Simulation summary

Calculations on Ge9C (Imm2) with DFT (r2SCAN) yield a lattice parameter a of 3.860 Å, a lattice constant b of 19.35 Å, a unit cell dimension c of 5.442 Å, a crystal density of 5.438 g cm⁻³, a nearest-neighbor distance averaged over all atoms of 2.276 Å and a separation of the closest pair of atoms of 2.011 Å.
Calculations on a (001)-oriented orthorhombic BaTeS3 surface (Pnma, #62) (film 16.5 angstroms in thickness) with DFT (r2SCAN) yield an EA of 2.82 eV.
Calculations on rhombohedral Rb2K2CdP2 (R-3m, #166) with DFT (r2SCAN) yield an electron effective mass of 0.28 m0.
Calculations on rhombohedral IrRu3O8 (R-3, #148) with MACE-MPA-0 (machine-learned potential) yield a compression modulus of 274 GPa.
With PET-MAD-S 1.6 (machine-learned potential), we obtain for Ti(Zr) in rhombohedral Zr2ZnGa3 (R-3m, #166) (1/8 substitution) a substitutional energy of 0.68 eV.
With r²SCAN+D3(BJ), we obtain for Ca substituting for Rb in RbKAuSb (P21/m) (1 in 8) (remark: doubtful) a total magnetic moment per cell of 0.000 μB and a largest on-site spin moment of 0.000 μB.
Calculations on Va(N)^× (4-fold site) in orthorhombic ZrGeSiN4 (I212121, #24) (28-atom supercell) with DFT (PBEsol) (remark: doubtful) yield a total magnetic moment per cell of 0.477 μB and a largest on-site spin moment of 0.031 μB.
With DFT (LDA), we obtain for Cl(Te) in a sheet of ZrTe (1/18 substitution) a calculated occupied-unoccupied gap of 0.000 eV.
With SOGGA, we obtain for a (11-20)-oriented trigonal Y3Zn2Ga surface (P-3m1, #164) (film 10.0 angstroms in thickness) an E_vac − EF of 3.54 eV.
With PBEsol+DMFT, we obtain for a neutral B interstitial in CrB2 (P63/mmc) (48-atom cell) a largest paramagnetic-state d-shell local moment at long times of 0.183 μB and a largest instantaneous d-shell magnetic moment of 1.867 μB.
With DFT (r2SCAN), we obtain for tetragonal Rh3CuGa4 (I4/mmm, #139) (remark: without LO-TO splitting) a highest optical phonon frequency at Γ of 254 1/cm.
With DFT (r2SCAN), we obtain for a (010)-oriented monoclinic TaNbMoP3 surface (Cm, #8) (film 8.2 angstroms in thickness) an E_vac − EF of 4.23 eV.
With DFT (PBEsol), we obtain for a (11-20)-oriented rhombohedral CoRhF6 surface (R-3, #148) (film 7.4 angstroms in thickness) a magnetic moment of 0.50 μB/atom.
Calculations on a neutral La vacancy (next to 1 As, 2 Ge and 3 S) in La4GeAsS2 (P2/m) (32-atom cell, from the pure elements) with DFT (LDA) (remark: doubtful: it includes the strain energy of another functional's geometry) yield an E_f of 4.89 eV.
With DFT (PBEsol), we obtain for a (110)-oriented tetragonal Ti2NbC2N surface (I4mm, #107) (film 13.0 angstroms in thickness) a density of states within about 0.2 eV of the Fermi energy of 0.357 states/eV per atom.
With DFT (r2SCAN), we obtain for Rb4PbBr6 (R-3c) a lattice parameter a of 13.39 Å and a unit cell dimension c of 16.56 Å. Measurements on it find a = 13.329, c = 16.478 Å (diffraction).
With PET-OMAD-S (machine-learned potential), we obtain for tetragonal Na4CdHgSn2Se8 (P-42m, #111) a compression modulus of 28 GPa.
Calculations on the (110) surface of SrPt2In3 (Cmcm) (6.7 Å film) with SG4 yield an E_vac − EF of 2.21 eV.
Calculations on a (010)-oriented orthorhombic Ti3CN2 surface (Cmcm, #63) (film 12.7 angstroms in thickness) with HISS yield an E_vac − EF of 3.17 eV.
With HISS, we obtain for a neutral Cs-on-Rb antisite in CsRbTl2I4 (P2/m) (32-atom cell) a calculated largest eigenvalue gap in the neighborhood of the Fermi level of 3.962 eV and a calculated occupied-unoccupied gap of 3.962 eV.
Calculations on the (010) surface of Y2IrSi (Amm2) (6.2 Å film) with r²SCAN+D3(BJ)-ATM+SOC yield a calculated band gap of 0.00 eV.
Calculations on Ir(Co) (next to 8 Fe and 4 Pt) in orthorhombic Fe6Co3Pt4Ni3 (Cmmm, #65) (1/6 substitution) with DFT (PBEsol) yield a density of states within about 0.4 eV of the Fermi energy of 0.923 states/eV per atom, a spin polarisation in the vicinity of the Fermi level of -30.07 %, a total magnetic moment per cell of 48.51 μB and a largest on-site spin moment of 2.817 μB.
Calculations on orthorhombic Ta4TiWMo10 (Cmmm, #65) with DFT (r2SCAN) yield a crystal density of 12.31 g cm⁻³, a nearest-neighbor distance averaged over all atoms of 2.743 Å, an average distance between Ti and its 8 nearest neighbours of 2.747 Å and an average distance between W and its 8 nearest neighbours of 2.733 Å.
Calculations on the (010) surface of Rb2AgNbS4 (Fddd) (13.5 Å film) with rev-vdW-DF2 yield an EA of 3.22 eV.
With PBEsol0, we obtain for Ag(Cd) in orthorhombic Na2YbCdSb2 (Pmc21, #26) (1/4 substitution) (remark: doubtful; 4f moments left out) a total magnetic moment per cell of 0.000 μB and a largest on-site spin moment of 0.000 μB.
Calculations on a (11-20) film of Hf4InC2Sb (about 8 Å thick (on the ordered crystal's own axes), with P for the outermost Sb) with DFT (PBEsol) yield a nearest-neighbor distance averaged over all atoms of 2.358 Å, a thickness excluding van der Waals radii of 7.016 Å and a dNN between a substituted site and the rest of the film of 2.658 Å.
Calculations on Sb(S) (site 1 of 7) in trigonal TaMo3S7Te (P3m1, #156) (1/28 substitution) with optB88-vdW yield a density of states within about 0.4 eV of the Fermi energy of 0.203 states/eV per atom.
Calculations on monoclinic Lu4SO7 (Cm, #8) with hybrid DFT (HSE06) yield a formation enthalpy of -2.68 eV atom⁻¹.
Calculations on Au(Rh) in cubic HfRh2Zn (Fm-3m, #225) (1/16 substitution) with optPBE-vdW yield a density of states within about 0.4 eV of the Fermi energy of 0.438 states/eV per atom.
With SevenNet-0 (machine-learned potential), we obtain for the (110) surface of Mo4Cr5 (I4/mmm) (12.6 Å film) a surface formation energy of 2.65 J/m^2.
With DFT (PBEsol), we obtain for the (110) surface of HfAlC2 (P4/mmm) (13.5 Å film) an E_vac − EF of 4.31 eV.
Calculations on a (10-10)-oriented hexagonal HfPtGe surface (P-62m, #189) (film 11.6 angstroms in thickness) with DFT (r2SCAN) yield a density of states within about 0.2 eV of the Fermi energy of 0.611 states/eV per atom.